First-principles data

SrMg₅As₄ (space group #164) by DFT-PBEsol → lowest Γ-point phonon frequency excluding acoustic modes (imaginary reported as negative) 63.36 cm⁻¹
HfRu2TiO8 (space group Cmmm) by DFT (r2SCAN) → mass per unit volume 6.973 g cm⁻³, average nearest-neighbor distance 1.971 angstrom, unit cell dimension a 6.556 angstrom, b-axis length 6.584 angstrom, unit cell dimension c 6.140 angstrom, average distance from the Ru site to its 6 nearest neighbors 1.982 angstrom
Zn₃PI₃ (space group #6) by DFT (r2SCAN) → minimum distance from Zn to its nearest neighbors 2.295 angstrom, longest Zn–X distance (X = first-shell neighbor) 2.314 angstrom
Ba₂CdO₃ (space group #71) by hybrid DFT (HSE06) → calculated band gap 1.82 eV
Rb2SnAs2 (space group Ibam) by hybrid DFT (HSE06) → cell volume per atom 37.1 Å^3/atom; vs measured: volume 36.15 Å³/atom (diffraction)
CdZnAl₂In₂O₈ (space group #8) by DFT-PBEsol (remark: doubtful) → harmonic average of the effective mass of holes over crystal directions 1.354 m_0
CaPdAg₄ (space group #216), +1% (111) biaxial strain by SevenNet-l3i5 (machine-learned potential) → elastic strain energy 1.351 meV per atom, mean in-plane stress (negative in compression) 1.063 GPa
LiK2BiCl6 (space group R3) by DFT (r2SCAN) → cell volume per atom 27.8 Å^3/atom
BaPdN (space group #131) by DFT-PBEsol (remark: without LO-TO splitting) → highest phonon wavenumber at q = 0 (without LO–TO splitting) 728 cm⁻¹
Pt7Ni2 (space group P-31m), +1.6% biaxial strain in the (11-20) plane by DFT (r2SCAN) → net spin moment 0.45 μ_B/atom
Be₃Zn₃SeTe₅ (space group #156) by DFT-PBEsol (remark: doubtful) → εs 9.7
Cu₂InAlS₂Se₂ (space group #1) by MACE-MPA-0 (machine-learned potential) → lowest Γ-point phonon frequency excluding acoustic modes (imaginary reported as negative) 64.06 cm⁻¹
rock-salt NbC (space group Fm-3m), +0.75% uniaxial strain along [111] by MEAM (force field) → elastic strain energy 0.923 meV per atom, longitudinal stress in uniaxial tension (+) or compression (−) 3.337 GPa
In₃Ga₂As₄Sb (space group #160) by DFT-PBEsol → cell volume per atom 27.2 Å^3/atom
BaAgZn₂Ga (space group #44) by PET-OMAD-S (machine-learned potential) → E_f -0.24 eV atom⁻¹
ordered GeS₁.₇₅Te₀.₂₅ (space group #6) by r2SCAN+D3(BJ) → mass per unit volume 4.227 g cm⁻³, average nearest-neighbor distance 2.424 angstrom, unit cell dimension a 6.029 angstrom, b-axis length 3.423 angstrom, unit cell dimension c 12.23 angstrom, ∠(a, c) of the conventional cell 90.32 °
scheelite-type SrMoO₄ (space group #88), +1.5% (100) biaxial strain by PET-MAD-S 1.6 (machine-learned potential) → cell volume per atom 14.8 Å^3/atom; vs measured: unstrained SrMoO4 (I41/a): volume 14.55 Å³/atom (diffraction)
ScPtCuIn (space group F-43m) by DFT-PBEsol → c44 71.98 GPa, ħω_p (directional average) 5.153 eV, ρ × λ (directional average) 11.13 10⁻¹⁶ Ω m², Poisson's ratio (Hill) 0.369
zinc-blende BeO by DFT (LDA) → εs 6.8; vs measured: BeO (P63mc): static permittivity 7.35 (293 K, dielectric measurement at 2 MHz)
Al₅N₂AsSb₂ (space group #160) by DFT-PBEsol (remark: without LO-TO splitting) → highest phonon wavenumber at q = 0 (without LO–TO splitting) 734 cm⁻¹
Ta₃VN₂ (space group #156) by DFT (r2SCAN) → ρph(300 K) in the ab plane 28.14 uOhm cm, phonon-limited resistivity along the c axis at room temperature 20.62 uOhm cm, λe-ph 0.597, electron mean free path λ (300 K) 4.466 nm
BaMgRh2N2 (space group P4/mmm) by DFT (r2SCAN) (remark: without LO-TO splitting) → highest phonon wavenumber at q = 0 (without LO–TO splitting) 825 cm⁻¹
H₄SnAs₂F₂ (space group #12) by vdW-DF3-opt2 (remark: doubtful: it includes the strain energy of another functional's geometry) → E_f -0.56 eV atom⁻¹
Ta2NbWSe6 (space group R3) by DFT-PBEsol → lowest Γ-point phonon frequency excluding acoustic modes (imaginary reported as negative) 56.95 cm⁻¹